{"compound": "(0 1 0) ScBi3O6 surface", "space_group": "P2_1/c", "system": "6.2 Å film", "method": "r2SCAN", "ionization energy [eV]": 5.69}
{"compound": "NbWMoSe6", "space_group": "Cm", "system": "nitrogen-for-selenium substitution (site 3 of 6), 1 in 18", "method": "HSE06+D3(BJ)", "remark": "doubtful: it includes the strain energy of another functional's geometry", "substitution energy [eV]": 1.71}
{"compound": "(1 0 0) Ag7Cu2 surface", "space_group": "C2/m", "system": "17.3 Å film", "method": "r²SCAN+SOC", "density of states within about 0.2 eV of the Fermi level [states/eV per atom]": 0.283}
{"compound": "TaSn2SSe5", "space_group": "Cm", "method": "BEEF-vdW", "calculated band gap [eV]": 0.00}
{"compound": "Ir3PtGe4", "space_group": "Pm", "system": "copper-for-iridium substitution (site 1 of 3), 1 in 12", "method": "GAM", "density of states within about 0.4 eV of the Fermi level [states/eV per atom]": 0.257}
{"compound": "Cu8GaSiGe", "space_group": "Imm2", "method": "MACE-MPA-0 (machine-learned potential)", "volume [Å³/atom]": 13.1}
{"compound": "CaRhPtGa2", "space_group": "P4/nmm", "system": "(100) surface, 8.5 Å film", "method": "PBEsol", "surface energy [J/m2]": 1.33}
{"compound": "Zn2SnSe4", "space_group": "I-4", "system": "indium-for-tin substitution, 1 in 5", "method": "PBEsol", "substitution energy [eV]": 0.40}
{"compound": "Al3BN2P2", "space_group": "P3m1", "system": "(11-20) surface, 4.9 Å film", "method": "HSE06", "ionization energy [eV]": 5.79}
{"compound": "CaMgGe", "space_group": "P4/nmm", "system": "Sb substituting for Ge, 1 in 8", "method": "r2SCAN", "substitution energy [eV]": -0.18}
{"compound": "AuAgF6", "space_group": "P312", "method": "PBEsol", "calculated widest gap near the Fermi level [eV]": 0.554, "calculated gap between filled and empty levels [eV]": 0.554}
{"compound": "ScZr4Se8", "space_group": "R-3m", "system": "neutral C interstitial, 26-atom cell, from the pure elements", "method": "HSE06", "remark": "doubtful: it includes the strain energy of another functional's geometry", "formation energy [eV]": 2.15}
{"compound": "NaLiMnS2", "space_group": "P1", "system": "neutral lithium vacancy, 30-atom cell", "method": "PBEsol+U", "remark": "doubtful", "net spin moment of the cell [μB]": 0.484, "largest spin moment on one atom [μB]": 4.462}
{"compound": "ordered In0.5Ga0.5As", "space_group": "R-3m", "method": "SG4", "calculated band gap [eV]": 0.00, "experimental value": "In0.5Ga0.5As (alloy, F-43m): band gap = 0.75 eV"}
{"compound": "Ti3Nb2VN6", "space_group": "Pmm2", "system": "bismuth-for-niobium substitution (site 1 of 2), 1 in 8", "method": "PBEsol", "density of states within about 0.4 eV of the Fermi level [states/eV per atom]": 0.462}
{"compound": "InSiS3", "space_group": "P-31m", "system": "Al substituting for Si, 1 in 6", "method": "TM", "remark": "doubtful: it includes the strain energy of another functional's geometry", "substitution energy [eV]": 0.60}
{"compound": "NiAl7", "space_group": "Fm-3m", "system": "neutral aluminum vacancy (next to 10 Al and 2 Ni), 64-atom cell", "method": "HSE06", "remark": "doubtful", "density of states within about 0.4 eV of the Fermi level [states/eV per atom]": 0.388}
{"compound": "(11-20) B4P2AsSb surface", "space_group": "R3m", "system": "6.7 Å film", "method": "HSE06", "remark": "doubtful: it includes the strain energy of another functional's geometry", "surface energy [J/m2]": 1.42}
{"compound": "PtPd2Te3Se3", "space_group": "R3", "system": "two-dimensional structure, 4 layers", "method": "LDA", "calculated band gap [eV]": 0.00}
{"compound": "Ta2WMo6", "system": "film with its surfaces parallel to the (100) planes, about 12 Å thick (on the ordered crystal's own axes), with Nb for the outermost Mo", "method": "HSE06", "density of states within about 0.2 eV of the Fermi level [states/eV per atom]": 0.413}
{"compound": "Ag2SbS3", "space_group": "Imm2", "method": "r2SCAN", "lattice constant a [Å]": 4.645, "lattice constant b [Å]": 11.95, "lattice constant c [Å]": 5.218, "density [g/cm³]": 4.972, "mean distance to the nearest neighbour [Å]": 2.470, "shortest distance between two atoms [Å]": 2.397}
{"compound": "α-ZrNCl", "system": "two-dimensional structure, 3 layers", "method": "HSE06+D3(BJ)", "calculated smallest direct gap [eV]": 2.913, "hole mass (harmonic mean over directions) [m_e]": 0.461, "experimental value": "bulk ZrNCl (R-3m): smallest direct gap = 3.4 eV (at an unstated temperature, by optical absorption)"}
{"compound": "(11-20) RuCoPbO6 surface", "space_group": "P312", "system": "5.0 Å film", "method": "HSEsol", "remark": "doubtful: this k-mesh is coarse for a metal", "electron affinity [eV]": 5.30}
{"compound": "Ca3GeS4", "space_group": "Pmm2", "system": "tellurium-for-sulfur substitution (next to 2 Ca and 4 Ge), 1 in 16", "method": "B3PW91", "calculated widest gap near the Fermi level [eV]": 2.080, "calculated gap between filled and empty levels [eV]": 2.080}